First-principles data

Q: What does DFT (r2SCAN) give for barite-type calcium sulfate in Pnma?
A: The net spin moment is 0.00 μ_B/atom.

Task: estimate the DFT (r2SCAN) result for La2Ge2Si in Cmcm.
Answer: net spin moment 0.00 μ_B/atom

Task: estimate the r2SCAN+U result for Fe8O9 in P-1.
Answer: net spin moment 0.00 μ_B/atom

Task: estimate the DFT (r2SCAN) result for TmCoGa3 in Pnma (remark: 4f moments left out; the magnetic order is undecided).
Answer: net spin moment 0.00 μ_B/atom

Q: What does r2SCAN+rVV10 give for Ga2GeO5 in Pnnm?
A: The net spin moment is 0.00 μ_B/atom.

Task: estimate the DFT (r2SCAN) result for MnFeGa in Pnma.
Answer: net spin moment 1.92 μ_B/atom

Task: estimate the DFT (r2SCAN) result for Sr2ZnTeO6 in C2/m.
Answer: net spin moment 0.00 μ_B/atom

Q: What does DFT (r2SCAN) give for Ba3Sc2O5Cl2 in I4/mmm?
A: The net spin moment is 0.00 μ_B/atom.

Task: estimate the r2SCAN+rVV10 result for Ag3TaSe4 in P-43m.
Answer: net spin moment 0.00 μ_B/atom

Q: What does DFT (r2SCAN) give for six-layer hexagonal barium ruthenate?
A: The net spin moment is 0.40 μ_B/atom.
Measurements on BaRuO3 (3C cubic perovskite, Pm-3m) find a saturation moment per atom of 0.16 μB.

Q: What does DFT (r2SCAN) give for NiRhGe2 in Pmc2_1?
A: The net spin moment is 0.00 μ_B/atom.

Q: What does LAK give for SrMgSi in Pnma?
A: The net spin moment is 0.00 μ_B/atom.